Simulation summary

Ga6N3AsP2 [P31m, no. 157] by PET-OMat-S (machine-learned potential) → C44 41.76 GPa
Ge2SnSiO8 [Pm, no. 6], (001) plane strained biaxially by +0.5% by rigid-ion Morse (force field) → volume per atom 9.8 Å³ per atom
BAl2P2As [Imm2, no. 44] by GGA-PBEsol → minimum optical phonon frequency ω_min at the Γ point (imaginary modes negative) 98.04 cm^-1
Sb3Al3P5As [Pmm2, no. 25] by GGA-PBE → crystallographic density D_x 3.746 g/cm3, mean nearest-neighbour distance 2.460 Å, a 3.953 Å, unit-cell edge length b 11.95 Å, lattice parameter c 6.345 Å, mean Sb-site bond distance (CN = 4) 2.734 Å
SnHfSi2O8 [Cm, no. 8] by GGA-PBEsol → calculated band gap 2.99 eV
SrBaHf2O6 [P4/mmm, no. 123] by GGA-PBEsol → formation energy -3.48 eV atom⁻¹
LaSe [Fm-3m], on the lattice of LaS by GGA-PBE → mean nearest-neighbour distance 2.939 Å, mean Se-site bond distance (CN = 6) 2.939 Å
MnGa4 [Im-3m, no. 229], +3% strain applied along the [111] axis by rSCAN → magnetic moment 0.00 μB/atom
W4S5Se3 [Pm, no. 6], Pm chemical order, 46% hetero-pairs by GFN1-xTB (tight binding) → total energy with respect to the Pm configuration with 25% unlike-atom pairs -2.031 meV atom⁻¹
GaAl2BN4 [Pm, no. 6] by GGA-PBE → formation energy -0.89 eV atom⁻¹
NiAl (nickel monoaluminide) [R-3m, no. 166], +0.8% strain applied along the [1-100] axis by GGA-PBEsol → mean density of states in a window of roughly ±0.2 eV centred on E_F 0.391 states/eV per atom, average band velocity magnitude at E_F 6.440 10⁵ m/s, strain energy 0.286 meV atom⁻¹, σ (uniaxial, tension positive) 1.177 GPa
hcp indium metal [P63/mmc, no. 194] by revPBE (remark: doubtful: it includes the strain energy of another functional's geometry) → structural energy difference relative to the R-3m form -1.94 meV atom⁻¹
InTe [P63/mmc], -0.75% uniaxial strain along [11-20] by PBE+D3(BJ) → volume per atom 35.3 Å³ per atom; vs lab value: unstrained InTe (Fm-3m): volume 29.22 Å³/atom (diffraction)
NbP (niobium monophosphide) [I41md, no. 109], (001) plane strained biaxially by +1.6% by r²SCAN → minimum optical phonon frequency ω_min at the Γ point (imaginary modes negative) 173.1 cm^-1
α-MoB2 [P6/mmm] by PET-OMat-S (machine-learned potential) → volume per atom 8.8 Å³ per atom; vs lab value: volume 8.14 Å³/atom (diffraction)
MnFeNi2 [Pmmm, no. 47] by MEAM (force field) (remark: not the ground state) → modulus of rigidity (Hill average) 69.28 GPa, E_Hill 183.4 GPa
Ni8Ge3Si [P-6m2, no. 187] by LDA (remark: doubtful: it includes the strain energy of another functional's geometry) → formation energy -0.41 eV atom⁻¹
Ge3Si3N8 [C2, no. 5], (010) plane strained biaxially by +2% by GGA-PBE → a 9.622 Å, unit-cell edge length b 6.550 Å, lattice parameter c 6.753 Å, crystallographic density D_x 4.527 g/cm3, mean nearest-neighbour distance 1.783 Å, minimum distance from Si to its nearest neighbors 1.749 Å
Mo2SSe3 [P3m1, no. 156], (0001)-plane biaxial strain: +2%, cell clamped out of plane by r²SCAN+D3(BJ) → CBM effective mass 0.63 m_e
K3NaCu4Mo4N8 [I-4m2, no. 119], at 6 GPa by r²SCAN → mean density of states in a window of roughly ±0.4 eV centred on E_F 0.480 states/eV per atom
RuNiCuAl2 [I4mm, no. 107], in the RuNiAgAl2 lattice by WC → calculated band gap 0.00 eV
zinc-blende SiGe [F-43m], +1.6% biaxial strain in the (001) plane, other dimensions held by GGA-PBEsol → calculated band gap 0.35 eV; vs lab value: Si0.5Ge0.5 (alloy, amorphous): optical gap 1.43 eV (film, hydrogenated a-Si,Ge:H, about 50 at.% Ge, magnetron sputtered, Tauc plot)
stannite-type copper zinc tin selenide, (001)-plane biaxial strain: +4.5%, cell clamped out of plane by GGA-PBE (remark: doubtful) → mean in-plane stress (negative in compression) 4.329 GPa
TiO2 (titania) [P42/nmc, no. 137], in the ZrO2 lattice by HSE06 → calculated E_g^dir 3.480 eV; vs lab value: unstrained TiO2 (anatase, I41/amd): smallest direct gap 3.98 eV (experiment quoted from earlier work)